CaTa2F12 (P2_1, #4); r2SCAN+rVV10; atomic volume 14 Å3/atom
RbAlTiO4 (P6_3, #173); r2SCAN+rVV10; shear modulus of elasticity 26 GPa; elastic modulus (E) 67 GPa
Pd2Cu (Immm); r²SCAN; bulk modulus B0 176 GPa
PdCuAu3(001) surface (C2/m, #12), slab: large; RPBE; ΔE_H (RPBE) 0.15 eV; ΔE_O (RPBE) 2.06 eV; RPBE adsorption energy difference E_ads(H) − E_ads(O) -1.91 eV
orthorhombic perovskite BaZrS3; r2SCAN+rVV10; mass per unit volume 4.34 g/cm3; energy relative to the most stable decomposition products -32 meV atom⁻¹; E_coh 5.65 eV/atom
weberite-type La3TaO7, calcium-for-lanthanum substitution (CaLa); the study of a defect (r2SCAN, along one configuration coordinate); Huang-Rhys factor of the defect 35.8; acceptor-related photoluminescence bandwidth (room temperature) 0.77 eV
ordered Fe3Sn0.5Si0.5 (P4/mmm, #123); r²SCAN; mass per unit volume 7.91 g/cm3; energy relative to the most stable decomposition products 98 meV atom⁻¹; E_coh 4.51 eV/atom; N(EF) 0.63 per eV per atom
PdPtIn2 (Cmcm), (111) surface; r²SCAN; E_vac − EF 4.5 eV
BaAc5Sb2Te4 (P4/mmm, #123); r2SCAN+rVV10; mass per unit volume 7.30 g/cm3; energy relative to the most stable decomposition products 11 meV atom⁻¹; E_coh 4.85 eV/atom; N(EF) 0.38 per eV per atom
Ba2Bi(001) surface (I4/mmm, #139); GGA-PBEsol; surface energy per unit area 0.3 J/m2
Si15O8N14(110) surface (Pc, #7); r²SCAN; surface energy per unit area 2.1 J/m2
h-YInO3; HSE; formation energy per atom -2.7 eV/atom
BeBr2 (Ibam); HSE06+D3; atomic volume 26 Å3/atom; vs experiment: volume 26.77 Å³/atom (diffraction)
Cu3VO4 (C2/c, #15); r²SCAN; mass per unit volume 5.55 g/cm3; energy relative to the most stable decomposition products 29 meV atom⁻¹; E_coh 4.83 eV/atom
MgCr3Se4 (I4/mmm, #139); r²SCAN; calculated E_gap 0.0 eV
Cu27Se16 (Pm, #6); PET-MAD corrected by r2SCAN, by classical dynamics; Arrhenius barrier E_act for Cu diffusion in the ideal crystal, by MD with a DFT-corrected force field 0.20 eV; logarithm of the copper tracer diffusion coefficient D* (or its upper limit) in the pristine crystal at 600 K -5.04 log₁₀ of cm²/s
Cs2PbW3O12 (R32, #155); r²SCAN; shear modulus of elasticity 51 GPa; elastic modulus (E) 128 GPa
ThSi2 (I41/amd), (100) surface; r²SCAN; r2SCAN-calculated energy of nondissociative adsorption of CH4 -0.15 eV
NbCuAg(10-11) surface (P-6m2, #187); r²SCAN; surface energy per unit area 1.8 J/m2
Bi2O2S (Pnnm, #58); DD-r2SCANH with spin-orbit coupling; calculated E_gap 1.4 eV
Y4AuTa11O36 (P-1, #2); r2SCANh; calculated E_gap 2.4 eV
B4AsP3(110) surface (Pmn2_1, #31); r2SCAN+rVV10; surface energy per unit area 1.8 J/m2
ScTe3(001) surface (P2_1/m, #11); vdW-DF-cx; surface energy per unit area 0.2 J/m2
NaAg3Ge2O6 (C2/m, #12); r²SCAN; bulk modulus B0 140 GPa
BaLa2MnO5(101) surface (I4/mcm, #140); r2SCAN+U; surface energy per unit area 1.1 J/m2
Cs20Li2Cu8TiNb8MoTe40 (C2), neutral Cu vacancy, Cu-rich; r²SCAN; defect formation enthalpy ΔHf 1.3 eV
Ag2S (P212121); HSE; calculated direct gap Eg^dir 1.14 eV; bandgap calculated with spin–orbit coupling (SOC) 0.73 eV; mass per unit volume 7.05 g/cm3; energy relative to the most stable decomposition products 40 meV atom⁻¹; vs experiment: Ag2S (P21/c): band gap 1.0 eV (300 K), band gap 1.1 eV (approximate value); Ag2S (acanthite/argentite): density 7.248 g/cm³
Ba3LaCu4OSe4F3 (P-1, #2); r²SCAN; calculated E_gap 1.7 eV
Ba2Ga2Se5(100) surface (Pbca, #61); r2SCAN+rVV10; surface energy per unit area 0.5 J/m2
GaN (R-3, #148); HSE; total magnetic moment per atom 0.0 μB/atom
ordered W0.75Mo0.25S2 (P-6m2, #187); HSE; calculated direct gap Eg^dir 1.87 eV; bandgap calculated with spin–orbit coupling (SOC) 1.28 eV; vs experiment: W0.75Mo0.25S2 (alloy, P63/mmc): band gap 2.27 eV (1 layer, 300 K, scanning tunnelling spectroscopy)
Ca2BeSb2(001) surface (I-42d, #122); r2SCAN+rVV10; surface energy per unit area 0.8 J/m2